First-principles data

[r2SCAN+rVV10] sulvanite-type Cu3TaSe4 [P-43m]: heat of formation = -0.57 eV atom⁻¹
[r2SCAN+rVV10] Cs2MgHgCdTe4 [I222]: net magnetic moment μ = 0.00 Bohr magnetons per atom
[r2SCAN with the gap of HSE06, with independent particles] LiBa2GaP2S [I-4m2]: k_film(248 nm) = 1.77, 248 nm refractive index (RI) of the film = 2.91
[r2SCAN+rVV10] Na2ScIn3Te6 [I4/mcm]: net magnetic moment μ = 0.00 Bohr magnetons per atom
[r2SCAN+U+rVV10] CuMg4O5 [P-1]: heat of formation = -2.57 eV atom⁻¹
[r2SCAN] (10-17)-oriented SrErS2 surface [R-3m]: specific surface energy = 0.75 J m-2
[vdW-DF-cx] In2NbS2 [P63/mmc]: net magnetic moment μ = 0.00 Bohr magnetons per atom
[Boltzmann equation in PET-MAD, on a structure that the potential relaxed and DFT didn't] CuPd3O4 [Pnnm], temperature: 300: average phonon thermal conductivity at room temperature from Boltzmann transport with an ML potential = 35.03 W/(m K), largest eigenvalue of the κl tensor at room temperature (MLIP + BTE) = 38.69 W/(m K), lowest directional lattice thermal conductivity at room temperature from the Boltzmann transport equation with a machine-learning interatomic potential = 32.10 W/(m K), κL anisotropy (max/min) at room temperature from the phonon BTE with an ML potential = 1.21, Tr(κL)/3 of the isotope-pure crystal at room temperature from the phonon Boltzmann equation with an ML interatomic potential = 37.19 W/(m K), MLIP-BTE average phonon linewidth normalized by frequency at room temperature = 0.70 %
[r2SCAN] SrCaMg4BiSb3 [P3m1]: net magnetic moment μ = 0.00 Bohr magnetons per atom
[r2SCAN] orthorhombic perovskite CaCoO3 [Pnma]: average volume per atom = 10.6 Å³ per atom
[r2SCAN] Mg3Ta3W2Au4 [P4mm]: B0 = 142 GPa
[r2SCAN] CsHf2Zr4As3Te6 [C2/m]: ρ = 5.91 g/cm^3, E_hull (compound itself excluded from the hull) = -17 meV per atom, cohesive energy per atom = 4.87 eV atom⁻¹, N(EF) = 0.38 per eV per atom
[r2SCAN] CaTc2Ge2 [C2/m]: net magnetic moment μ = 0.00 Bohr magnetons per atom
[r2SCAN] TiFe3 [Fm-3m]: ρ = 7.19 g/cm^3, E_hull (compound itself excluded from the hull) = 47 meV per atom, cohesive energy per atom = 4.79 eV atom⁻¹, N(EF) = 0.66 per eV per atom
[r2SCAN] (310)-oriented Sr3In4Ga2As6 surface [C2/c]: specific surface energy = 0.65 J m-2
[r2SCAN] ScZr7Ru [R3]: net magnetic moment μ = 0.00 Bohr magnetons per atom
[Boltzmann equation in PET-MAD, on a structure that the potential relaxed and DFT didn't] BeAlBS4 [I-4], temperature: 300, grain: 20: average phonon thermal conductivity at room temperature from Boltzmann transport with an ML potential = 31.93 W/(m K), largest eigenvalue of the κl tensor at room temperature (MLIP + BTE) = 39.21 W/(m K), lowest directional lattice thermal conductivity at room temperature from the Boltzmann transport equation with a machine-learning interatomic potential = 28.29 W/(m K), κL anisotropy (max/min) at room temperature from the phonon BTE with an ML potential = 1.39, Tr(κL)/3 of the isotope-pure crystal at room temperature from the phonon Boltzmann equation with an ML interatomic potential = 32.55 W/(m K), MLIP-BTE average phonon linewidth normalized by frequency at room temperature = 0.50 %
[r2SCAN] Bi2MgO6 [P321]: modulus of rigidity = 55 GPa, elastic modulus = 144 GPa
[r2SCAN] Ta4ReC4 [I4/m]: phonon-limited resistivity at room temperature along the most conductive direction (r2SCAN) = 44.15 μΩ cm, resistivity ratio of the least conductive to the most conductive direction at the r2SCAN level = 1.03, phonon contribution to the resistivity at 77 K (Ziman formula, r2SCAN meta-GGA) = 7.78 μΩ cm, r2SCAN relative temperature coefficient of the electron-phonon resistivity, d(ln ρ)/dT, at room temperature = 0.386 % per K, r2SCAN Drude scattering time τ at room temperature = 5.6 fs, Drude plasma frequency calculated with r2SCAN = 4.44 eV
[r2SCAN] Ge31Si [R-3m]: B0 = 72 GPa
[r2SCANh, of the electrons alone, at long wavelengths] BaSrZr2SeS5 [P21/m]: optical anisotropy Δn = 0.236, RI = 2.545
[r2SCAN] AgCuSb2Se4 [P21/c]: B0 = 38 GPa
[r2SCAN] CuSe2 [Pa-3]: theoretical band gap = 0.00 eV [expt.: band gap = 0 eV (a metal, no gap)]
[HSE06] Sr18PdTi6Ge2O36 [Fmmm]: theoretical band gap = 2.74 eV
[r2SCAN] ZnCo2S4 [Fd-3m]: heat of formation = -0.65 eV atom⁻¹
[r2SCAN, from the optical spectrum] CaTh4P5 [I4/m]: free-carrier plasma energy = 4.18 eV
[r2SCAN] Mg4Zr13O30 [P-1]: theoretical Eg (direct) = 4.34 eV
[r2SCAN] TaNb4Cd5 [Amm2]: r2SCAN square-wire resistivity ρ (w = 8 nm, T = 300 K) = 38.3 μΩ cm
[r2SCAN+rVV10] Nb4NiP [P4/mcc]: average volume per atom = 15.5 Å³ per atom
[AMSET without the carriers' screening of phonons (r2SCAN's bands fitted to HSE06's, with spin-orbit coupling)] In2GaAlSiTe4 [P1], temperature: 600, bands: hse06, carriers: holes, doping: 19: relative contribution of polar optical phonons to hole scattering in the pure crystal at 600 K = 92 %, 1/τ_POP (holes, pure crystal, 600 K) = 71.0 per ps, AMSET electrical conductivity at 600 K for a hole concentration of 10¹⁹ cm⁻³ = 58 S/cm, Seebeck coefficient calculated with AMSET at 600 K and a hole concentration of 10¹⁹ cm⁻³ = 348 uV/K
[r2SCAN] MgHf2N3 [Immm]: optical transmission window width above the lowest-energy plasmon = 0.40 eV, width of the photon-energy interval showing hyperbolic behaviour = 0.79 eV, CIELAB chroma C*ab = 34, CIELAB L* = 62, a* (redness/greenness) = 10, CIELAB b* = 33
[SCAN] CrRuB4 [Pmma]: net magnetic moment μ = 0.00 Bohr magnetons per atom